DFT results

Compound	Symmetry	System	Theory	Remark	Result	measured
Nb$_2$H	C222, #21	-	GGA-PBEsol	-	bulk modulus 188 GPa	-
TiSn$_3$C$_4$	R3m, #160	-	PET-OMat-S (machine-learned potential)	-	average volume per atom 15.6 A^3/atom	-
Cu$_2$SnCl$_6$	R3, #146	+1.5% biaxial strain parallel to (0001)	r²SCAN+D3(BJ)-ATM+SOC	-	strain-induced change in total energy 2.022 meV per atom; average in-plane stress (tensile positive) 0.906 GPa	-
Al$_2$S$_2$Se	Cc, #9	-	HSE	-	average volume per atom 23.4 A^3/atom	-
ordered Zr$_{0.5}$Ti$_{0.5}$Zn$_2$	F$\bar{4}$3m, #216	+0.75% biaxial strain parallel to (001)	GGA-PBEsol	without LO-TO splitting	highest-frequency Γ mode without LO–TO splitting 296 cm⁻¹	-
rock-salt HfN	Fm-3m	-	TM	-	average volume per atom 11.4 A^3/atom	volume = 11.53 Å³/atom (diffraction)
Ti$_3$AsN$_2$	P6$_3$/mmc, #194	-	r²SCAN	-	electrical resistivity at 300 K 45.0 μΩ·cm	-
SnSi$_4$Ge$_2$C	Cm, #8	-4.5% biaxial strain in (001), no Poisson relaxation	GFN1-xTB (tight binding)	-	lowest zone-center optical phonon frequency (negative if imaginary) -49.69 cm⁻¹	-
LaAuO$_2$	R$\bar{3}$m, #166	-	r²SCAN	-	lowest zone-center optical phonon frequency (negative if imaginary) 82.32 cm⁻¹; relative permittivity ε$_r$ (electronic contribution, averaged over directions) 4.750; n$_{avg}$ (long-wavelength limit, mean over directions) 2.179; optical birefringence (extraordinary minus ordinary) -0.020	-
KLi$_2$F$_3$	I4/mmm, #139	-	r²SCAN	without LO-TO splitting	highest-frequency Γ mode without LO–TO splitting 506 cm⁻¹	-
AlB$_3$N$_4$	P$\bar{4}$3m, #215	-	GGA-PBEsol	without LO-TO splitting	highest-frequency Γ mode without LO–TO splitting 1022 cm⁻¹	-
Al4NP2As	P-4m2	-	PET-OMat-S (machine-learned potential)	-	C$_{44}$ 62.25 GPa; ν (Hill average) 0.271; empirical Vickers hardness estimate 7.464 GPa; polycrystalline longitudinal elastic wave velocity v$_l$ 7.309 km/s; polycrystalline transverse sound velocity 4.096 km/s; Θ$_D$ (elastic) 515.7 K	-
AgNi$_2$Ga	P4/mmm, #123	-	HSE	without LO-TO splitting	highest-frequency Γ mode without LO–TO splitting 250 cm⁻¹	-
ordered Rb$_{0.5}$Na$_{0.5}$HI$_2$	I222, #23	-	r²SCAN	-	reciprocal of the direction-averaged inverse hole effective mass 1.091 m_0	-
AgCuHgGeS$_4$	I$\bar{4}$, #82	-	r²SCAN	doubtful	mean phonon thermal conductivity κ$_{ph}$ at a temperature of 300 K 0.989 W m-1 K-1; lattice thermal conductivity κ$_L$ along c at 300 K 0.733 W m-1 K-1; κ$_l$,avg (300 K, no isotope scattering) 0.992 W m-1 K-1	-
PbZn$_3$S$_4$	I$\bar{4}$2m, #121	-	GGA-PBEsol	-	ΔE$_f$ -0.63 eV/atom	-
Ca$_2$H$_2$O$_2$ClBr	P3m1, #156	fixed Pb$_2$H$_2$O$_2$ClBr cell	r²SCAN	-	low-frequency dielectric constant 9.7	-
RbZnI3	Cmc21	-	GGA-PBEsol	-	highest Γ-point phonon frequency of the simulation cell 195.2 cm⁻¹	-
TiOsIn2	F-43m	-	BEEF-vdW	without LO-TO splitting	highest-frequency Γ mode without LO–TO splitting 195 cm⁻¹	-
PdRhIn2	P4/mmm	-	MGGAC	-	near-Fermi-level density of states (DOS, window half-width ≈ 0.2 eV) 0.466 states/eV per atom; average Fermi velocity 5.690 10⁵ m/s	-
Cs$_2$Rb$_2$AuBr$_3$	Cmmm, #65	-	PET-OMat-S (machine-learned potential)	-	ΔE$_f$ -1.49 eV/atom	-
Ga$_2$AlNP$_2$	I$\bar{4}$m2, #119	uniaxial [001] strain of +3%	HSE	-	computed bandgap energy 1.29 eV	-
ScIrCoAl	F-43m	-	optB86b-vdW+SOC	-	near-Fermi-level density of states (DOS, window half-width ≈ 0.2 eV) 0.204 states/eV per atom	-
Mg$_4$Ag$_5$PdSn$_2$	Cm, #8	-	PET-MAD-S 1.6 (machine-learned potential)	-	polycrystalline transverse sound velocity 1.749 km/s; Θ$_D$ (elastic) 222.5 K	-
Ti$_2$MoZr$_6$N$_3$	C2/m, #12	uniaxial [010] strain of -3%	PBEsol+DMFT	-	long-time d-shell moment in the paramagnet (maximum over sites) 0.235 Bohr magnetons; max. d-shell μ$_{inst}$ 1.804 Bohr magnetons; mass enhancement m*/m 1.089	-
Au3Li	Pm-3m	-	MACE-MPA-0 (machine-learned potential)	-	ΔE$_f$ -0.36 eV/atom	-
Ti$_2$VMo$_2$	R$\bar{3}$m, #166	-	optB88-vdW	-	near-Fermi-level density of states (DOS, window half-width ≈ 0.2 eV) 1.323 states/eV per atom	-
TaHfS3Se	P3m1, #156	on the lattice of VHfS3Se	vdW-DF-cx	-	near-Fermi-level density of states (DOS, window half-width ≈ 0.2 eV) 0.388 states/eV per atom	-
RbY$_2$TlS$_4$	P$\bar{6}$m2, #187	fixed RbY$_2$TlSe$_4$ cell	DD-r²SCANH	-	computed bandgap energy 3.23 eV	-
Ti$_2$NbZn	Cmmm, #65	-	HSE	-	computed bandgap energy 0.00 eV	-
Ta3TiV2C6	P4mm	-	PET-OMat-S (machine-learned potential)	-	average volume per atom 10.4 A^3/atom	-
MgTiF$_6$ (magnesium hexafluorotitanate)	C2/m, #12	-	LDA	-	average volume per atom 12.8 A^3/atom	-